Calculated properties

According to r²SCAN, Cu3VO6 [P-1] has a maximum on-site magnetic moment of 0.62 μ_B, a μ0M of 0.00 T and a magnetic energy difference ΔE = E_other − EFM (lowest-energy other order) of -19 meV per magnetic atom.

At the r²SCAN level, AlB2-type titanium diboride [P6/mmm] shows a shear elastic modulus of 266 GPa and a Young's modulus of 596 GPa. Experiment gives it a shear modulus of 238 GPa (typical polycrystalline ceramic, density 4.48 g/cm3) and a Young's modulus of 560 GPa (298 K).

At the r2SCAN+rVV10 level, In3AsS6 [Cm] shows a volume per atom of 22.9 Å³/atom.

At the r²SCAN level, Ru4Co19Lu6 [F-43m] shows an E_f of -0.16 eV/atom.

According to r2SCAN+rVV10, BeZnO2 [P4_2/mmc] has a volume per atom of 10.5 Å³/atom.

According to r2SCAN+rVV10, La2AlSe5 [P1] has an E_f of -1.76 eV/atom.

According to r²SCAN, SnGe [P6_3mc] has an E_f of 0.05 eV/atom.

At the r²SCAN level, RhAcO3 [Pnma] shows a shear elastic modulus of 63 GPa and a Young's modulus of 170 GPa.

According to r2SCAN+U, rutile molybdenum(IV) oxide [P4_2/mnm] has a volume per atom of 11.6 Å³/atom. In experiments on it, the volume is 11.02 Å³/atom (diffraction).

At the r2SCAN+rVV10 level, MnCo3Se4 [I4/mmm] shows an E_f of -0.31 eV/atom.

According to HSE06 fit to orders, lithium manganese dioxide (LiMnO2) [I4_1/a] (transition: Néel) has a MFA antiferromagnetic ordering temperature T_N by total-energy mapping with the HSE06 hybrid functional of 136 K, a paramagnetic Curie temperature θp by energy-mapping analysis with HSE06 of -142 K, a magnon bandwidth W from a fit to HSE06 energies of magnetic configurations of 19 meV and a spin-wave velocity vsw from exchange constants fitted to magnetic orders in HSE06 of 5.7 km/s.

According to r²SCAN, Ru2NaKO6 [P4/mmm] has a K0 of 192 GPa.